Simulation summary

compound & space group & method & remark & C33 [GPa] & C44 [GPa] & C66 [GPa] & experiment \\
\hline
TiBaSi$_3$O$_9$ & P$\bar{6}$c2, hexagonal & revTPSS & - & 210 & 56.2 & 59.4 & - \\
GaTi$_2$N MAX phase & - & RPBE & - & 264 & 113 & 107 & - \\
zinc blende mercury selenide & - & vdW-DF-cx & - & 57.2 & 19.0 & 19.0 & C44 = 22.01 GPa (300 K, 10 MHz ultrasonic pulse-echo) \\
hcp hafnium & - & r²SCAN+rVV10 & - & 208 & 61.4 & 61.0 & C33 = 196.9 GPa (α, hcp, single crystal, 298 K, adiabatic), C44 = 55.7 GPa (single crystal, 300 K), C66 = 51.9 GPa (hexagonal, single crystal, 298 K) \\
tetragonal WSi2 & I4/mmm & optB86b-vdW & - & 534 & 200 & 203 & C33 = 552.3 GPa, C44 = 211.6 GPa, C66 = 217.5 GPa \\
half-Heusler BiPdEr & - & HSE06+D3 & - & 165 & 53.8 & 53.8 & - \\
Au & Fm-3m & revTPSS & - & 199 & 45.7 & 45.7 & C44 = 42 GPa (fcc) \\
BiCuOSe (bismuth copper oxyselenide) & P4/nmm, tetragonal & SCAN & - & 101 & 26.8 & 42.9 & - \\
coulsonite (V$_2$FeO$_4$) & - & PBEsol & - & 241 & 52.7 & 52.7 & - \\
NbN (niobium nitride) & Fm$\bar{3}$m, cubic & HSEsol & - & 816 & 92.7 & 92.7 & C44 = 117 GPa (295 K, neutron scattering) \\
hexagonal tungsten carbide & - & PBE0 & - & 1078 & 348 & 270 & C33 = 972 GPa (single crystal, ultrasonic pulse-echo), C44 = 328 GPa (single crystal, ultrasonic pulse-echo) \\
BaMgF$_4$ (barium magnesium fluoride) & Cmc2$_1$, orthorhombic & BEEF-vdW & - & 91.7 & 16.8 & 27.4 & - \\
Li$_2$GeO$_3$ (lithium metagermanate) & Cmc2$_1$, orthorhombic & vdW-DF3-opt2 & - & 134 & 51.4 & 36.6 & - \\
A15 V$_3$Ge & Pm$\bar{3}$n, cubic & vdW-DF-cx & - & 253 & 53.5 & 53.5 & C44 = 69.55 GPa (A15, single crystal, 298 K) \\
Mn$_4$Be$_3$Si$_3$O$_{12}$S & P$\bar{4}$3n, cubic & PBE0 & - & 175 & 56.3 & 56.3 & - \\
MnAl2O4 spinel & Fd-3m & optB86b-vdW & - & 262 & 91.8 & 91.8 & C44 = 124.9 GPa (single crystal, Brillouin scattering) \\
SrGeO3 & Pm-3m & r2SCAN & - & 332 & 163 & 163 & - \\
BaSO4 & Pnma & r²SCAN+D3 & - & 116 & 7.9 & 27.7 & - \\
MnP-type chromium arsenide & - & vdW-DF3-opt2 & - & 165 & 53.6 & 122 & - \\
RuO$_2$ (ruthenium dioxide) & Pa$\bar{3}$, cubic & revPBE & - & 442 & 153 & 153 & C44 = 144 GPa (Brillouin scattering) \\
InP (indium phosphide) & - & PBEsol & - & 94.6 & 43.1 & 43.1 & C44 = 46 GPa \\
ScF$_3$ (scandium fluoride) & Pm$\bar{3}$m, cubic & rev-vdW-DF2 & - & 243 & 18.6 & 18.6 & - \\
rhombohedral bismuth telluride & - & revTPSS & - & 25.2 & 18.5 & 22.6 & C33 = 52 GPa (Brillouin scattering near the c axis), C44 = 27.38 GPa (single crystal, 300 K, sound velocity), C66 = 23.35 GPa (single crystal, 300 K, sound velocity) \\
wolframite-type MgWO4 & P2/c & RPBE & - & 252 & 51.7 & 20.3 & - \\
chalcopyrite-type zinc tin phosphide & - & PBE & - & 102 & 50.8 & 50.5 & - \\
YbTe (ytterbium telluride) & Fm$\bar{3}$m, cubic & SCAN & - & 112 & 20.0 & 20.0 & - \\
CsCl-type thallium chloride & - & r²SCANh & - & 47.5 & 9.5 & 9.5 & C44 = 7.6 GPa (single crystal) \\
sursassite Mn$_2$Al$_3$Si$_3$O$_{14}$H$_3$ & - & LDA & - & 301 & 66.8 & 91.6 & - \\
rock salt rubidium chloride & Fm$\bar{3}$m, cubic & PBE & - & 31.8 & 5.3 & 5.3 & C44 = 4.7 GPa (rock salt, single crystal) \\
CrOCl (chromium(III) oxychloride) & Pmmn, orthorhombic & optB86b-vdW & - & 30.8 & 13.5 & 43.9 & - \\
cyanospinel potassium tetracyanomercurate & - & r2SCAN & - & 22.0 & 2.3 & 2.3 & - \\
KPb2Cl5 & P21/c & revPBE+D3 & it relaxed far from the starting structure & 37.3 & 13.0 & 15.7 & - \\